K2EuSiSe5 (No. 14)
functional: HSE06+D3
formation energy: -1.3 eV/atom

NaFeO2 (No. 33)
functional: PBE+D3
spin moment of Fe: 3.21 μB
experiment: ordered moment = 4.2 μB (β, for Fe, 290 K)

hexagonal La2O3 (P-3m1)
functional: DFT (PBEsol)
bulk modulus: 124 GPa
experiment: bulk modulus = 113 GPa (A-type hexagonal)

γ-Ge3N4
functional: r2SCAN+rVV10
elastic constant C33: 410 GPa
elastic constant C44: 245 GPa
elastic constant C66: 245 GPa

Tl2Te (C2/c)
functional: r2SCAN meta-GGA
cohesive energy: 2.51 eV per atom
experiment: cohesive energy = 2.22 eV per atom (heats of formation)

CsHoZnTe3 (No. 63)
functional: DFT (PBEsol)
lattice constant a: 4.338 Å
lattice constant b: 16.777 Å
lattice constant c: 11.456 Å
experiment: a = 4.376, b = 16.721, c = 11.582 Å (153 K, X-ray diffraction, on the paper's own axes)

rutile MgF2 (No. 136), on the r2SCAN structure
functional: an optimally tuned hybrid
theoretical least direct gap: 13.31 eV
experiment: band gap = 12.4 eV (reflectance)

C14 YOs2 (P63/mmc)
functional: DFT (PBE)
formation energy: -0.3 eV/atom
experiment: formation enthalpy = -74.4 kJ/mol (powder, direct synthesis calorimetry at 1473 K)

cotunnite-type SnCl2 (Pnma), on the r2SCAN+rVV10 structure
functional: G0W0 and the Bethe-Salpeter equation, for the lowest exciton, which may be dark or indirect
remark: estimated for the indirect exciton, with the direct one at 4.49 eV
theoretical optical gap: 4.27 eV
experiment: band gap = 3.9 eV (300 K, diffuse reflectance)

Sc2Co (No. 140)
functional: optB88-vdW
magnetic moment: 0.0 μB/atom

BaGa4Se7 (No. 7)
functional: PBE0
lattice constant a: 7.696 Å
lattice constant b: 6.598 Å
lattice constant c: 14.944 Å
cell angle β: 120.81 degrees
experiment: a = 7.625, b = 6.511, c = 14.702 Å (X-ray diffraction, on the paper's own axes)

Cs2ZnGe3Se8 (No. 19)
functional: DFT (PBE)
volume: 34 Å³/atom
experiment: volume = 30.14 Å³/atom (293 K, diffraction)

Rh2Si (No. 62)
functional: HSEsol
spin moment of Rh: 0.24 μB

CoCr2O4 spinel
functional: r2SCAN0
spin moment of Co: 2.54 μB
spin moment of Cr: 2.47 μB

KBiSe2 (R-3m)
functional: r2SCAN+D3
volume: 30 Å³/atom
experiment: volume = 30.22 Å³/atom (298 K, diffraction)

spinel ZnFe2O4 (Fd-3m)
functional: r2SCAN meta-GGA
cohesive energy: 4.80 eV per atom